TbTl (Pm-3m): theory against experiment

### Volume
| source | value | notes |
|---|---|---|
| r²SCAN+rVV10 | 26.64 Å³/atom | calculated |
| r2SCAN | 27.01 Å³/atom | calculated |
| experiment | 26.58 Å³/atom | diffraction |